DFT results

- Zr3O [P6322]: r2SCAN V/N 18.0 Å³ per atom; vs measured: Zr3O (R-3c): volume 17.83 Å³/atom (diffraction)
- cubic Br₆CaIn [Fm3̄m]: HSEsol N(E) within ~0.2 eV of EF 0.978 states/eV per atom
- tetragonal Cs₂F₂I₄Pb [I4/mmm]: SCAN (remark: doubtful) reciprocal of the direction-averaged inverse hole effective mass 0.879 m_0
- rhombohedral Ni₇W₆ [R3̄m], +1% biaxial strain in the (0001) plane: MEAM (force field) V/N 12.5 Å³ per atom
- orthorhombic AlInSe₃ [Cmc2₁], +3% biaxial strain in the (010) plane, other dimensions held: DD-RSH-CAM calculated VBM–CBM gap 2.13 eV
- monoclinic C₈H₂Cl₄O₄ [C2/m], at 3 GPa: G0W0+BSE Eb (lowest direct exciton) 1.577 eV, photon energy of the first optically allowed exciton resonance 4.111 eV, refractive index at λ = 589 nm from the Bethe–Salpeter equation 1.909
- monoclinic C₄H₈N₂O₃ [P2₁]: rVV10 calculated VBM–CBM gap 4.15 eV; vs measured: optical gap 4.95 eV (powder, 300 K, optical absorption onset)
- trigonal Co₉CuSn₂ [P3̄m1]: r2SCAN (remark: doubtful: it includes the strain energy of another functional's geometry) heat of formation 0.14 eV/atom
- scheelite-type O₄RbRe, +1% biaxial strain in the (100) plane: PBEsol lowest zone-center optical phonon frequency (negative if imaginary) 40.85 cm⁻¹, average ε∞ 2.659, static refractive index n(0) averaged over directions 1.631
- rhombohedral Cl₆HgMnNa₂ [R3]: PET-OMat-S (machine-learned potential) Voigt–Reuss–Hill shear modulus 6.49 GPa, polycrystalline Young's modulus (Hill) 18.17 GPa, C11 41.73 GPa, C12 27.73 GPa, C13 23.21 GPa, C33 42.43 GPa
- cubic Ag₁₂BiIn₃ [Im3̄m]: vdW-DF-C09 N(E) within ~0.4 eV of EF 0.306 states/eV per atom
- monoclinic CSi₇ [Pm]: r2SCAN a 6.035 angstrom, lattice parameter b 3.622 angstrom, unit-cell parameter c 6.332 angstrom, ρ_calc 2.503 g/cm^3, mean nearest-neighbor separation 2.136 angstrom, angle β between the conventional lattice vectors a and c 90.40 deg
- monoclinic benzene (C₆H₆), at 2 GPa: rVV10 electron effective mass 1.15 m_0
- cubic Cu₄IrW [F4̄3m]: r2SCAN N(E) within ~0.2 eV of EF 0.570 states/eV per atom, Voigt–Reuss–Hill shear modulus 105.2 GPa, polycrystalline Young's modulus (Hill) 276.7 GPa, C11 407.9 GPa, C12 170.4 GPa, C44 97.03 GPa
- orthorhombic Hg₅Se₂Te₃ [Immm]: PBEsol V/N 25.5 Å³ per atom
- Ge3Cl2Br4 [P-3m1], +2.4% biaxial strain in the (0001) plane: HSE06 calculated VBM–CBM gap 3.01 eV
- rhombohedral AgNiSiSr [R3m]: r2SCAN ρ_calc 5.667 g/cm^3, mean nearest-neighbor separation 2.649 angstrom, a 4.193 angstrom, unit-cell parameter c 16.30 angstrom, average nearest-neighbor distance at the 6-coordinate Ag site 2.588 angstrom
- Ir5NiGe4 [Pm]: PBEsol average nearest-neighbor distance at the 11-coordinate Ir site 2.715 angstrom
- cubic MgPdZnZr [F4̄3m]: PET-OMat-S (machine-learned potential) heat of formation -0.50 eV/atom
- monoclinic C₄TiW₂Zr [P2/m]: PBEsol V/N 10.7 Å³ per atom
- triclinic C₁₀H₁₁NTe [P1̄], at 1 GPa: optPBE-vdW electron effective mass 1.99 m_0
- hexagonal GaGe₂Ir₃ [P6/mmm]: MACE-MPA-0 (machine-learned potential) lowest zone-center optical phonon frequency (negative if imaginary) -83.85 cm⁻¹
- monoclinic Gd₂NbO₈Ta [P2]: PBEsol strong-absorption onset (α = 10 μm⁻¹) 3.949 eV, optical reflectivity at a wavelength of 589 nm 17.43 %, index of refraction n for 589 nm light 2.433, imaginary part of the refractive index at 589 nm 0.000, index of refraction n for 193 nm light 2.412, imaginary part of the refractive index at 193 nm 1.011
- cubic NO₃Sc₄ [Pm3̄m]: r2SCAN a 4.454 angstrom, ρ_calc 4.544 g/cm^3, mean nearest-neighbor separation 2.227 angstrom
- tetragonal AgAu₈ [I4/mmm]: PBEsol ρ_calc 18.22 g/cm^3, mean nearest-neighbor separation 2.811 angstrom, a 10.16 angstrom, unit-cell parameter c 2.974 angstrom, average nearest-neighbor distance at the 10-coordinate Au site 2.850 angstrom
- bismuthinite (Bi₂S₃): r2SCAN+D3(BJ) electron effective mass 0.62 m_0; vs measured: electron mass 0.76 m_e (polycrystal, 3.4e+19 carriers per cm³, 295 K)
- rhombohedral InSe₃Y [R3m]: rev-vdW-DF2 reciprocal of the direction-averaged inverse hole effective mass 0.467 m_0, Voigt–Reuss–Hill shear modulus 17.45 GPa, polycrystalline Young's modulus (Hill) 44.79 GPa, C11 73.27 GPa, C12 25.98 GPa
- monoclinic Ni₆Pd₃Pt [Cm], Cm order with 41% unlike pairs: r2SCAN+rVV10 net spin moment 0.63 μB/atom
- orthorhombic F [Fmmm], at 6 GPa: PBE0 calculated VBM–CBM gap 6.05 eV
- rhombohedral FeMn₃Ni₃ [R3m], -0.8% uniaxial strain along [0001]: r2SCAN average transverse strain 0.163 %
- orthorhombic Ge₂Sn [C222₁]: PBEsol calculated VBM–CBM gap 0.00 eV
- rhombohedral Al₄Pt₂Ti [R3̄m], +1.5% biaxial strain in the (11-20) plane, other dimensions held: r2SCAN mean nearest-neighbor separation 2.572 angstrom, shortest Ti–neighbor distance in the first coordination shell 2.744 angstrom, distance from Ti to its farthest first-shell neighbor 3.039 angstrom